Simulation summary

rhombohedral CdAl₂Se₄ (space group R-3m) by HSEsol -> theoretical minimum direct band gap 1.49 eV, mass density 4.62 g/cm^3, formation energy with respect to competing phases 97 meV per atom; vs experiment: CdAl2Se4 (I-4): band gap = 3.08 eV (13 K, optical energy gap); CdAl2Se4 (defect chalcopyrite, I-4): density = 4.54 g/cm³
KDA (KH₂AsO₄) (space group I-42d) by hybrid DFT (HSE06) -> theoretical minimum direct band gap 6.35 eV, mass density 2.83 g/cm^3, formation energy with respect to competing phases 14 meV per atom; vs experiment: density = 2.867 g/cm³ (specific gravity)
tetragonal KMnAs (space group P4/nmm) by DFT (r2SCAN) -> theoretical minimum direct band gap 1.32 eV
tetragonal CuAl₃As₂Se₂ (space group P-4m2) by hybrid DFT (HSE06) -> theoretical minimum direct band gap 2.03 eV
rhombohedral Li₂CaMo₂N₄ (space group R-3m) by hybrid DFT (HSE06) -> theoretical minimum direct band gap 1.96 eV
monoclinic NaBO₂ (space group P2₁/c) by hybrid DFT (HSE06) -> theoretical minimum direct band gap 7.07 eV
monoclinic CaMg₄O₅ (space group C2/m) by hybrid DFT (HSE06) -> theoretical minimum direct band gap 6.09 eV, mass density 3.53 g/cm^3, formation energy with respect to competing phases 72 meV per atom
orthorhombic Mg₃Pd₅O₁₂ (space group Immm) by DFT (r2SCAN) -> theoretical minimum direct band gap 1.24 eV